First-principles data

* SrCaSn (Pnma): MACE-MPA-0 (machine-learned potential) formation energy -0.68 eV/atom
* Ba2P (R-3m): PBEsol formation energy -0.83 eV/atom
* Sn2PtSe6 (R-3): PET-OMat-S (machine-learned potential) (remark: doubtful: it includes the strain energy of another functional's geometry) formation energy -0.37 eV/atom
* SnSi2S6 (C2): PBE+D3 formation energy -0.65 eV/atom
* In3Al2GaSe3Te3, sheet: PET-OMat-S (machine-learned potential) formation energy -0.43 eV/atom
* Hg2PBr (R3m): PBEsol formation energy -0.16 eV/atom
* NbSiC2 (R3m): PBEsol formation energy 0.13 eV/atom
* Mg2MnB6 (C2/m): SevenNet-0 (machine-learned potential) formation energy -0.27 eV/atom
* HfTiRuCu (P4mm): SevenNet-l3i5 (machine-learned potential) formation energy -0.46 eV/atom
* TaNb3As2Sb2 (Pmm2): LDA (remark: doubtful: it includes the strain energy of another functional's geometry) formation energy -0.41 eV/atom
* TiTaC (R3m): PBEsol formation energy -0.62 eV/atom
* In2AlAs2Sb (Imm2): LDA formation energy -0.20 eV/atom
* NbWMo2S8 (Cm): PET-OMat-S (machine-learned potential) (remark: doubtful: it includes the strain energy of another functional's geometry) formation energy -0.88 eV/atom
* ordered InAl0.5Ga0.5O3 (R3): PBE formation energy -1.89 eV/atom
* ordered Cd0.4Hg0.2Zn0.4Te (Cm): MACE-MPA-0 (machine-learned potential) formation energy -0.42 eV/atom
* HfTiV2Zn12 (I4/mmm): r²SCAN formation energy -0.14 eV/atom
* Fe2CoPt2Ni3 (C2/m): RPBE (remark: doubtful: it includes the strain energy of another functional's geometry) formation energy -0.14 eV/atom
* Zr3Si3N8 (Pm): r²SCAN (remark: doubtful: it includes the strain energy of another functional's geometry) formation energy -1.28 eV/atom
* β-NaS: PBE formation energy -0.84 eV/atom [measured: formation enthalpy -398 kJ/mol for Na2S2 (powder, 298.15 K, experimental value quoted from the National Bureau of Standards tables)]
* ordered Cs0.5K0.5F (P4/mmm): PET-MAD-S 1.6+D3(BJ) (machine-learned potential) formation energy -2.90 eV/atom
* HfTe2 (P-3m1): r²SCAN (remark: doubtful: it includes the strain energy of another functional's geometry) formation energy -0.96 eV/atom
* ordered In0.8Ga0.2P0.2As0.8 (I-4m2): revTPSS (remark: doubtful: it includes the strain energy of another functional's geometry) formation energy -0.18 eV/atom
* wurtzite AlN (P6_3mc): PET-OMat-S (machine-learned potential) formation energy -1.47 eV/atom [measured: formation enthalpy -318 kJ/mol, or -1.65 eV/atom (298 K, Kubaschewski thermochemical tables)]
* HfZrTi4N6 (C2): MACE-MPA-0 (machine-learned potential) formation energy -1.74 eV/atom